Calculated properties

We ran rev-vdW-DF2 on BiMg<sub>2</sub>K<sub>2</sub>Sb in P4mm, tetragonal and found that its theoretical density is 3.91 g/cm³ and its ΔE vs. competing phases is 2 meV/atom. When In<sub>2</sub>MgS<sub>4</sub> in I-4, tetragonal is calculated with a fit to the RPA's screening (on r2SCAN's bands), the screening wavenumber is 1.20 Å⁻¹. When ordered TiTa<sub>0.5</sub>Nb<sub>0.5</sub> in F-43m, cubic is calculated with DFT (PBE), the formation energy is 0.1 eV/atom. We ran r2SCAN+U+rVV10 on CoKAsO<sub>4</sub> in R-3, rhombohedral and found that its net magnetic moment μ is 0.0 Bohr magnetons per atom. As measured, it has a saturation moment per atom of 0.3143 μB (powder, in a saturating field, 2 K, SQUID magnetisation). We ran r2SCAN meta-GGA on ZrTiPt2Si2 in Pmn21 and found that its formation energy is -1.1 eV/atom. When Ti<sub>3</sub>Fe<sub>5</sub>O<sub>12</sub> in P1, triclinic is calculated with r2SCAN+U, the maximum local moment m<sub>max</sub> is 3.89 μB, the magnetization is 0.00 T and the energy of the lowest non-ferromagnetic order relative to the ferromagnetic state is -72 meV per magnetic atom. We ran r2SCAN+rVV10 on IrThC<sub>6</sub> in P6/mmm, hexagonal and found that its ΔE vs. competing phases is 78 meV/atom, its cohesive energy of the solid is 7.71 eV/atom and its DOS at the Fermi level is 0.35 per eV per atom. We ran r2SCAN meta-GGA on Sn<sub>4</sub>In<sub>5</sub>Sc<sub>3</sub> in Pmmm, orthorhombic and found that its rigidity modulus is 23 GPa and its Young's modulus of elasticity is 63 GPa. When AuTeBr<sub>7</sub> in P-1, triclinic is calculated with r2SCAN+rVV10, the volume per atom is 32 Å^3/atom. When Ca<sub>3</sub>GeN<sub>3</sub> in R-3, rhombohedral is calculated with r2SCAN meta-GGA, the theoretical density is 3.45 g/cm³, the ΔE vs. competing phases is -3 meV/atom and the cohesive energy of the solid is 4.49 eV/atom. When Sn<sub>2</sub>Pt<sub>2</sub>Pa in P2<sub>1</sub>/m, monoclinic (non-spin-polarized) is calculated with r2SCAN meta-GGA, the theoretical density is 12.83 g/cm³, the cohesive energy of the solid is 5.48 eV/atom and the DOS at the Fermi level is 0.61 per eV per atom. We ran DFT (PBE) on vacancy-ordered double perovskite Cs2WBr6 in Fm-3m and found that its volume per atom is 38 Å^3/atom. As measured, Cs2WBr6 (Fm-3m) has a volume of 34.34 Å³/atom (diffraction). We ran r2SCAN meta-GGA on SnGaCuS<sub>4</sub> in Imma, orthorhombic and found that its net magnetic moment μ is 0.0 Bohr magnetons per atom. We ran DFT (PBE) on CrHfTaO6 in P312 and found that its maximum local moment m<sub>max</sub> is 2.32 μB, its magnetization is 0.00 T and its energy of the lowest non-ferromagnetic order relative to the ferromagnetic state is -3.6 meV per magnetic atom. We ran HSEsol on AlCsI<sub>4</sub> in Pnma, orthorhombic and found that its volume per atom is 47 Å^3/atom. We ran derived from G0W0 with the Bethe-Salpeter equation (from r2SCAN) on KRbO in Pnma, orthorhombic and found that its calculated abs(E<sub>g</sub>,opt − 3.9 eV) is 0.04 eV.